Simulation summary

- Rb5Li6B11O22 (C2): AM05 volume 12.7 Å³ per atom [lab value: volume = 12.34 Å³/atom (153 K, diffraction)]
- PbBiO2Cl (Cmcm): PBEsol volume 19.2 Å³ per atom [lab value: volume = 19.49 Å³/atom (diffraction)]
- A15 Nb3Pb (Pm-3n): BLYP volume 20.2 Å³ per atom [lab value: volume = 18.30 Å³/atom (diffraction)]
- Na2MnGe2Se6 (I4/mcm): MS2 volume 26.3 Å³ per atom [lab value: volume = 26.19 Å³/atom (153 K, diffraction)]
- Sm2Ti2O5S2 (I4/mmm): r2SCAN volume 15.3 Å³ per atom [lab value: volume = 15.22 Å³/atom (diffraction)]
- Rb2In2(Te4O10)(TeO3)2 (P-1): r2SCAN volume 17.7 Å³ per atom [lab value: volume = 17.27 Å³/atom (298 K, diffraction)]
- KInS2 (C2/c): LDA volume 26.3 Å³ per atom [lab value: volume = 27.91 Å³/atom (diffraction)]
- rhombohedral NdAlO3: revPBE volume 11.1 Å³ per atom [lab value: volume = 10.69 Å³/atom (diffraction)]
- Li2WO3(TeO3) (P21/c): HSE06 volume 12.3 Å³ per atom [lab value: volume = 12.21 Å³/atom (293 K, diffraction)]
- AgTe (Pnma): r2SCAN volume 26.8 Å³ per atom [lab value: volume = 25.74 Å³/atom (diffraction)]
- θ-CuAl2: r2SCAN volume 14.4 Å³ per atom [lab value: volume = 14.96 Å³/atom (diffraction)]
- anatase TiO2 (I4_1/amd): HSE06+D3 volume 11.1 Å³ per atom [lab value: volume = 11.35 Å³/atom (298 K, diffraction)]
- cubic CdF2: PET-OMat (a learned potential that was trained on PBE), at its own relaxed structure and not DFT's volume 13.8 Å³ per atom [lab value: volume = 13.03 Å³/atom (diffraction)]
- Cu2MnAl Heusler alloy: AM05 volume 12.5 Å³ per atom [lab value: volume = 13.17 Å³/atom (diffraction)]
- RhSn2 (I4/mcm): vdW-DF2 volume 22.8 Å³ per atom [lab value: volume = 19.37 Å³/atom (diffraction)]
- Ba3Ho2P4S16 (Pbcn): PBE+D3 volume 24.1 Å³ per atom [lab value: volume = 24.58 Å³/atom (293 K, diffraction)]